DFT results

tetragonal CaInN (calcium indium nitride) [P4/nmm] by PET-OMAD-S (machine-learned potential) (remark: without LO-TO splitting) => ω_max(Γ) 641 cm⁻¹
TiHfC2 [R-3m] by HSE06 (remark: without LO-TO splitting) => ω_max(Γ) 732 cm⁻¹
Rb2NaP [P63/mmc], +1.5% biaxial strain in the (0001) plane by HSE06 (remark: without LO-TO splitting) => ω_max(Γ) 175 cm⁻¹
orthorhombic potassium nitrite (KNO2) [Imm2] by PBEsol (remark: without LO-TO splitting) => ω_max(Γ) 1330 cm⁻¹
tetragonal ordered MgS0.5Se0.5 [I-42d] by r2SCAN (remark: without LO-TO splitting) => ω_max(Γ) 337 cm⁻¹
monoclinic GeSeTe [C2/m] by r2SCAN+rVV10 (remark: without LO-TO splitting) => ω_max(Γ) 228 cm⁻¹
rhombohedral elemental phosphorus (P) [R-3m], P = 6 GPa by rVV10 (remark: without LO-TO splitting) => ω_max(Γ) 579 cm⁻¹; vs experiment: P (orthorhombic A17 black phosphorus, Cmce) at ambient pressure: highest zone-centre phonon 467 cm⁻¹ (Raman)
MAX-phase Ta2GaC, [1-100] axis strained uniaxially by +1.2% by r2SCAN (remark: without LO-TO splitting) => ω_max(Γ) 669 cm⁻¹